S2Br2 (Aea2): theory against experiment

Volume
- calculated, r2SCAN+rVV10: 28.56 Å³/atom
- calculated, PET-OMAD-S+D3(BJ) (machine-learned potential): 24.79 Å³/atom
- calculated, r2SCAN+D3(BJ): 29.09 Å³/atom
- calculated, r2SCAN+D4: 29.62 Å³/atom
- calculated, rev-vdW-DF2: 27.92 Å³/atom
- calculated, HSE06+D3: 33.44 Å³/atom
- expt.: 30.02 Å³/atom (diffraction)